Calculated properties

- PbCsI$_{3}$ (space group Cmcm), -0.8% biaxial strain in the (001) plane: PET-OMAD-S (machine-learned potential) V/N 43.6 Å3/atom [measured: unstrained PbCsI3 (Pnma): volume = 44.39 Å³/atom (293 K, diffraction)]
- Pd3Sb2S8 (space group P-3m1): HSE06+D3(BJ) m$_{e}$* 0.36 m_0
- CoTa$_{4}$Nb$_{5}$ (space group P4/mmm): DFT (PBEsol) ΔE$_{f}$ -0.01 eV/atom
- Mn$_{2}$VSi (space group P4/mmm), -1.5% biaxial strain in the (001) plane: PBEsol+SOC computed VBM–CBM gap 0.00 eV
- HfSi$_{3}$C$_{4}$ (space group Amm2), Amm2 order: r2SCAN meta-GGA energy at which optical absorption first reaches 10 per micrometre 2.995 eV, reflectance R at λ = 589 nm 28.66 %, n(589 nm) 3.304, optical extinction coefficient at a wavelength of 589 nm 0.026, n(193 nm) 2.774, optical extinction coefficient at a wavelength of 193 nm 2.020
- NiAlO$_{3}$ (space group R3c): DFT (PBEsol) ΔE$_{f}$ -1.98 eV/atom
- GeH$_{4}$ (space group C2/c), at 2 GPa: r2SCAN+D3(BJ) m$_{e}$* 0.48 m_0
- VTeS (space group P2/m), spins ferromagnetic: r2SCAN+D3(BJ) lattice constant a 5.977 Å, lattice constant b 3.341 Å, unit-cell edge length c 6.481 Å, crystallographic density D$_{x}$ 5.436 g/cc, ⟨d$_{NN}$⟩ 2.469 Å, interaxial angle β in the conventional cell 96.28 degrees
- Ba2UCrO6 (space group Fm-3m): r2SCAN meta-GGA V/N 14.4 Å3/atom
- rock-salt CaO (space group Fm$\bar{3}$m), +2.4% uniaxial strain along [110], other dimensions held: HSE06 hybrid DFT computed VBM–CBM gap 5.25 eV [measured: unstrained CaO (Fm-3m): band gap = 7.0 eV]
- Hg$_{2}$BeSSe$_{2}$ (space group P3m1): DFT (PBEsol) ΔE$_{f}$ -0.12 eV/atom
- ludlockite Fe$_{4}$PbAs$_{10}$O$_{22}$, +1% biaxial strain in the (001) plane: DFT-LDA (remark: not the ground state) maximum atom-resolved spin moment 3.646 μB